Calculated properties

formula & symmetry & case & functional & remark & result & measured \\
\hline
ordered Sn$_{0.25}$Si$_{0.75}$ & P$\bar{4}$m2 & (001) biaxial strain, ε$_{∥}$ = +3%, ε$_{⊥}$ = 0 & PET-OMat-S (machine-learned potential) & - & energy relative to the unstrained structure 20.54 meV/atom; average in-plane stress (σ$_{xx}$ + σ$_{yy}$)/2 (tensile > 0) 4.277 GPa & - \\
MnGa2O4 & Fd-3m & -1.5% uniaxial strain along [110] & PBEsol & - & density 5.750 g cm⁻³; avg. NN distance r$_{NN}$ 2.000 Å; min. Mn–1NN distance 2.010 Å; maximum distance from Mn to its first-shell neighbors 2.013 Å; ⟨ε$_{⊥}$⟩ 0.500 % & - \\
TaNbO5 & Cmcm & at 8 GPa & HSE06@PBE & - & computed minimum direct band gap 4.439 eV & - \\
SiGe5N8 & Cc & - & LDA & doubtful: it includes the strain energy of another functional's geometry & formation energy -0.50 eV/atom & - \\
ordered In$_{1.5}$Ga$_{0.5}$O$_{3}$ & R3 & - & PBE & - & V/N 12.4 Å^3/atom & - \\
PbGe3 & R3m & - & revPBE & - & N(E) within ~0.2 eV of E$_{F}$ 0.136 states/eV per atom & - \\
ordered Sc$_{0.5}$In$_{0.5}$N & Pm & under uniaxial strain of -1.5% in the [100] direction & PBEsol & - & V/N 11.8 Å^3/atom & - \\
ScTaO$_{4}$ & P$\bar{4}$m2 & under 10 GPa & LAK & - & orientationally averaged effective hole mass (harmonic average) 1.116 m₀ & - \\
CuFePt$_{2}$F$_{12}$ & P$\bar{1}$ & - & PBEsol & - & formation energy -1.61 eV/atom & - \\
W3MoSe8 & P-6m2 & - & LDA & - & computed minimum direct band gap 1.252 eV & - \\
AuGaO$_{2}$ & P3m1 & - & LDA & doubtful & N(E) within ~0.2 eV of E$_{F}$ 0.342 states/eV per atom & - \\
WCo2Si & Fm-3m & - & PBEsol & - & N(E) within ~0.2 eV of E$_{F}$ 1.409 states/eV per atom; average v$_{F}$ 2.011 10⁵ m/s; DOS spin polarization near E$_{F}$ -47.31 %; largest on-site spin moment 0.394 μ_B & - \\
Cd$_{5}$HgS$_{2}$Se$_{4}$ & P3m1 & biaxially strained by +0.8% in the (0001) plane & PBE & - & energy relative to the unstrained structure 0.880 meV/atom; average in-plane stress (σ$_{xx}$ + σ$_{yy}$)/2 (tensile > 0) 0.628 GPa & - \\
cubic Laves phase TiCo$_{2}$ & - & - & PBE & - & V/N 12.2 Å^3/atom & volume 12.55 Å³/atom (diffraction) \\
TaHf$_{2}$NbGe$_{4}$ & Pmmm & biaxially strained by +2.4% in the (001) plane & r2SCAN & - & N(E) within ~0.2 eV of E$_{F}$ 0.478 states/eV per atom; energy relative to the unstrained structure 11.40 meV/atom; average in-plane stress (σ$_{xx}$ + σ$_{yy}$)/2 (tensile > 0) 4.224 GPa & - \\
Bi$_{2}$ScAlO$_{6}$ & R3 & - & PBEsol & - & V/N 12.2 Å^3/atom & - \\
ordered MgS$_{0.75}$Te$_{0.25}$ & Pm & under uniaxial strain of +1.5% in the [010] direction & SCAN & - & CBM effective mass 0.26 m₀ & - \\
HfGeSiO6 & P2 & - & HSE06 & - & computed minimum direct band gap 6.069 eV & - \\
SnSi7C8 & Cm & at 9 GPa & r2SCAN & - & maximum distance from Sn to its first-shell neighbors 2.106 Å; relative volume change -3.850 % & - \\
Co$_{2}$MoVP$_{4}$ & P$\bar{6}$m2 & - & PET-OMat-S (machine-learned potential) & - & formation energy -0.64 eV/atom & - \\
ordered Mg$_{0.5}$Hg$_{0.5}$Se & R3m & biaxially strained by -1% in the (10$\bar{1}$0) plane & PBEsol & - & V/N 27.9 Å^3/atom & - \\
InGaN2 & P3m1 & +1% uniaxial strain along [0001], other dimensions held & revPBE & doubtful: the gap is so narrow that the bands may be inverted & orientationally averaged effective hole mass (harmonic average) 0.152 m₀ & - \\
Cr3MnGaSn & P4mm & - & PBEsol & - & formation energy 0.09 eV/atom & - \\
Na2Zn2CSe & P4mm & - & HSE06@PBE & - & computed minimum direct band gap 1.329 eV & - \\